Calculated properties

DFT (r2SCAN) predicts that Tl4NiF7 (space group F-43m) has a magnetic moment per atom of 0.08 Bohr magnetons per atom.
DFT (r2SCAN) gives L12 Pt$_3$Fe (space group Pm$\bar{3}$m) (remark: not the ground state) a magnetic moment per atom of 1.18 Bohr magnetons per atom. Experimentally, Fe0.25Pt0.75 (alloy, Fm-3m) has a saturation moment per atom of 0.94 μB (4.2 K, magnetization).
DFT (r2SCAN) predicts that FeN (space group Fm-3m) (remark: not the ground state) has a magnetic moment per atom of 1.69 Bohr magnetons per atom.
DFT (PBE) gives Li2Ni3NbO8 (space group P63mc) (-1.5% biaxial strain in the (0001) plane) a magnetic moment per atom of 0.21 Bohr magnetons per atom.
DFT (PBEsol) predicts that orthorhombic Mn$_2$FeCo (space group Immm) (remark: doubtful) has a magnetic moment per atom of 1.61 Bohr magnetons per atom.
LAK gives FeTe (space group P63/mmc) a magnetic moment per atom of 1.58 Bohr magnetons per atom.
DFT (PBEsol) gives tetragonal Pb$_2$RuNbO$_6$ (space group I4/m) a magnetic moment per atom of 0.10 Bohr magnetons per atom.
DFT (LDA) gives rutile VO2 (space group P42/mnm) a magnetic moment per atom of 0.32 Bohr magnetons per atom.
DFT (r2SCAN) predicts that Ti5Cr2N7 (space group C2/m) (C2/m order with 38% unlike pairs) has a magnetic moment per atom of 0.26 Bohr magnetons per atom.
optB88-vdW gives monoclinic Mn$_2$ZnS$_3$ (space group C2/c) (remark: not the ground state) a magnetic moment per atom of 1.45 Bohr magnetons per atom.
DFT (PBE) predicts that V3Mn3B4 (space group Amm2) has a magnetic moment per atom of 0.30 Bohr magnetons per atom.
DFT (PBEsol) gives cubic Cs$_2$MnF$_6$ (space group Fm$\bar{3}$m) (on the lattice of Rb2MnF6) a magnetic moment per atom of 0.33 Bohr magnetons per atom.
DFT (PBE) predicts that tetragonal Fe$_3$Co$_3$Ga$_2$C (space group P4mm) (+1% biaxial strain in the (001) plane, other dimensions held) has a magnetic moment per atom of 0.81 Bohr magnetons per atom.
DFT (r2SCAN) predicts that cubic Na$_2$MnF$_6$ (space group Fm$\bar{3}$m) has a magnetic moment per atom of 0.33 Bohr magnetons per atom.
DFT (r2SCAN) gives hexagonal BaVS3 (space group P63/mmc) a magnetic moment per atom of 0.20 Bohr magnetons per atom.
DFT (PBEsol) gives an ultrathin sheet of SbVSe$_4$ (+1.6% uniaxial strain in its plane, at right angles to a shortest lattice vector, other dimensions held) a magnetic moment per atom of 0.04 Bohr magnetons per atom.